Calculated properties

- CsRbAgAs (P21/m, no. 11), using the CsRbAgSb cell parameters: HSE06 hybrid DFT calculated Eg 1.17 eV
- Cs4Cu2PBi (Amm2): DFT (PBEsol) heat of formation -0.27 eV per atom
- Cs2Lu2Bi2S (I4/mmm, no. 139): PET-OMat-S (machine-learned potential) heat of formation -0.98 eV per atom
- MoS2 (P63mc, no. 186): rev-vdW-DF2 V/N 17.5 A^3/atom [measured: MoS2 (R3m): volume = 17.61 Å³/atom (diffraction)]
- Ga2AlN2As (P3m1): r2SCAN meta-GGA mass density 5.173 g/cm^3, mean NN distance 2.034 Å, lattice parameter a 3.395 Å, cell parameter along the c axis 8.662 Å, average distance from the As site to its 4 nearest neighbors 2.339 Å
- CoGaAl (P42/mmc): BEEF-vdW V/N 15.1 A^3/atom
- PtNi4 (I4/m), +1.6% biaxial strain in the (001) plane: PBEsol+SOC total magnetic moment per atom 0.55 μB per atom
- CsNaOsO4 (I-4, no. 82): HSE06 hybrid DFT V/N 24.0 A^3/atom
- CoPdB2 (Pmc21, no. 26), using the CoNiB2 cell parameters: AM05 electronic density of states near the Fermi level (within about 0.2 eV) 0.513 states/eV per atom
- MgNiGe2 (Cmcm, no. 63): BLYP electronic density of states near the Fermi level (within about 0.2 eV) 0.347 states/eV per atom
- La2NiSe4 (Fmmm, no. 69): PBEsol+DMFT long-time d-shell moment in the paramagnet (maximum over sites) 0.547 μB, maximum instantaneous local moment of a d shell 1.080 μB, quasiparticle mass enhancement 2.789
- ZnScAlTe4 (I-4, no. 82): DFT (PBEsol) heat of formation -0.54 eV per atom
- Ba3GeO (Pm-3m), on the lattice of Ba3SnO: r2SCAN meta-GGA longitudinal sound speed in the polycrystalline material 3.591 km s⁻¹, shear sound speed (polycrystalline) 2.179 km s⁻¹, Debye temperature (elastic) 224.3 K
- trirutile Ta2VO6, (001)-plane biaxial strain: +1%: r2SCANh (remark: not the ground state) energy at which optical absorption first reaches 10 per micrometre 1.707 eV, power reflection coefficient at 589 nm 26.54 %, refractive index at 589 nm 2.719, absorption index k at 589 nm 0.987, refractive index at 193 nm 2.381, absorption index k at 193 nm 1.173
- ZrS3 (P21/m, no. 11), uniaxial strain ε = -1.5% along [001]: r2SCAN+rVV10 conduction-band effective mass 0.76 m0
- Sn5S2SeTe2 (I4mm, no. 107), under 2 GPa: DFT (PBEsol) V/N 26.6 A^3/atom
- ZnHgSSe (P3m1, no. 156): DFT-LDA V/N 23.0 A^3/atom
- 1T-Sc2CCl2 (P-3m1): PET-OMat-S+D3(BJ) (machine-learned potential) V/N 17.8 A^3/atom
- Au5Ni4 (C2/m, no. 12), non-spin-polarized: r2SCAN meta-GGA (remark: doubtful: it includes the strain energy of another functional's geometry) relative energy E_rel (FM-initialized state taken as zero) 17.96 meV per Ni atom
- CoLi7 (Fm-3m, no. 225): PET-OMat-S (machine-learned potential) (remark: not the ground state; without LO-TO splitting) ω_max(Γ) 456 cm-1
- BaSb (P63/mmc, no. 194): DFT (PBEsol) V/N 41.4 A^3/atom
- C6H13ClN2 (Cmc21, no. 36), under 3 GPa: r2SCAN+D3(BJ) softest optical mode frequency at q = 0 (negative if unstable) 75.32 cm-1
- CoRuAg16 (C2/m): PBEsol+DMFT calculated Eg 0.00 eV
- MnPd2Sn (Fm-3m): r2SCAN meta-GGA elastic stiffness coefficient c12 135.1 GPa, elastic stiffness coefficient c44 70.56 GPa, largest local magnetic moment (spin contribution) 4.177 μB, νH 0.390 [measured: ordered moment = 4.2 μB (for Mn)]